monoclinic gallium(III) sulfide [Cc] was studied in SCAN, where its volume per atom equals 21.8 A^3/atom. As measured, it has a volume of 21.34 Å³/atom (294 K, diffraction). Within rVV10, zinc-blende mercury selenide is found to have a volume per atom of 31.1 A^3/atom. Measurements on it find a volume of 27.98 Å³/atom (diffraction). Within PBEsol, orthorhombic Na2ZnSn2S6 [Fdd2] is found to have a volume per atom of 25.1 A^3/atom. In experiments on Na2ZnSn2S6 (Fdd2), the volume is 25.28 Å³/atom (293 K, diffraction). Ti2InC [P63/mmc] was studied in r2SCAN+rVV10, where its volume per atom equals 14.9 A^3/atom. cubic lithium iodide [Fm-3m] was studied in HSE06+D3, where its volume per atom equals 24.6 A^3/atom. When it is measured, the volume is 27.00 Å³/atom (diffraction). hedenbergite (CaFeSi2O6) was studied in r2SCAN+rVV10, where its volume per atom equals 11.1 A^3/atom. When it is measured, the volume is 11.25 Å³/atom (diffraction). Within r2SCAN+D4, rock-salt RbI [Fm-3m] is found to have a volume per atom of 49.9 A^3/atom. Experiment gives it a volume of 49.21 Å³/atom (diffraction). Within PBE+D3, orthorhombic RbCu2VS4 [Ama2] is found to have a volume per atom of 21.9 A^3/atom. Experiment gives it a volume of 22.71 Å³/atom (293 K, diffraction). Within optB86b-vdW, Heusler Mn2VGa is found to have a volume per atom of 12.0 A^3/atom. In experiments on it, the volume is 14.15 Å³/atom (diffraction). zircon-type ZrSiO4 was studied in r2SCAN0, where its volume per atom equals 10.8 A^3/atom. Experiment gives it a volume of 10.95 Å³/atom (diffraction). Within revPBE+D3, half-Heusler LuPtBi [F-43m] is found to have a volume per atom of 23.6 A^3/atom. Within PBEsol, at 300 K with vibrations, on the crystal relaxed again in that, monoclinic NiSO4·H2O [C2/c] is found to have a volume per atom of 9.5 A^3/atom. In the lab, it shows a volume of 9.53 Å³/atom (diffraction). Within optB86b-vdW, orthorhombic barium magnesium fluoride [Cmc21] is found to have a volume per atom of 14.6 A^3/atom. As measured, it has a volume of 14.47 Å³/atom (150 K, diffraction). orthorhombic Mn3B4 [Immm] was studied in RPBE, where its volume per atom equals 8.2 A^3/atom. Experimentally, Mn3B4 (Immm) has a volume of 8.24 Å³/atom (diffraction). Within vdW-DF3-opt2, hexagonal LuCo3B2 [P6/mmm] is found to have a volume per atom of 10.5 A^3/atom. Measurements on it find a volume of 10.77 Å³/atom (diffraction). wolframite InTaO4 [P2/c] was studied in revPBE+D3, where its volume per atom equals 12.3 A^3/atom. When it is measured, the volume is 11.98 Å³/atom (diffraction).